First-principles data

- Cu3Bi2 (P-3m1), sheet, 1 layer: PBE+D3(BJ) mean distance to the nearest neighbour 2.544 Å, height between the outermost atoms 4.350 Å, lattice constant a 3.998 Å
- RhPt (P4/mmm), (110) surface, 5.8 Å film: GGA-PBEsol density of states within about 0.2 eV of the Fermi level 1.841 states/eV per atom
- (10-10) PbCdTe2 surface (R-3m, No. 166), 6.5 Å film: GGA-PBE ionization potential 4.74 eV
- (100) Sc2Se2Te surface (I-4m2, No. 119), 4.1 Å film: SevenNet-0 (machine-learned potential) surface energy 0.37 J/m²
- cesium nickel chloride (P63/mmc, No. 194): vdW-DF2 largest spin moment on one atom 1.428 μB [lab value: ordered moment = 1.1 μB (for Ni, neutron diffraction)]
- Cu2Al3 (I4/mmm), (101) surface, 5.4 Å film: LDA (remark: doubtful: it includes the strain energy of another functional's geometry) surface energy 1.41 J/m²
- TiN (I4/mmm), S substituting for N, under +0.75% of biaxial strain in the (001) plane, 1 in 16: LDA (remark: doubtful: it includes the strain energy of another functional's geometry) substitution energy 3.01 eV
- K4IrO4 (I4/m, No. 87), neutral Ir vacancy (VIr), 36-atom cell, from the pure elements: MACE-MPA-0 (machine-learned potential) formation energy 5.29 eV
- Pb2F2ClBr (P4mm, No. 99): HSE computed widest gap near the Fermi level 4.105 eV, computed gap between filled and empty levels 4.105 eV
- (010) titanium dioxide-II surface (Pbcn, No. 60), 8.2 Å film: GGA-PBEsol computed smallest direct gap 2.682 eV [lab value: bulk TiO2 (anatase, I41/amd): smallest direct gap = 3.98 eV (experiment quoted from earlier work)]
- (010) MgZn2S3 surface (Cm, No. 8), 11.5 Å film: optB88-vdW ionization potential 6.09 eV
- Mg2ZnO3 (C2/m), (100) surface, 12.8 Å film: PET-OMAD-S (machine-learned potential) surface energy 0.84 J/m²
- In2Sb2SeTe5 (Cm, No. 8): PET-OMat-S (machine-learned potential) formation energy -0.21 eV per atom
- K2TaNbO6 (P4/mmm, No. 123), substitutional Cl impurity at the O site (ClO) (next to 2 Ta), 8.33% Cl: LAK (remark: doubtful) net spin moment of the cell 0.250 μB, largest spin moment on one atom 0.072 μB
- TlBi (F-43m, No. 216): PET-OMat-S (machine-learned potential) volume 43.1 Å³ per atom
- (010) Al3P2As surface (Imm2, No. 44), 11.8 Å film: r²SCAN ionization potential 5.74 eV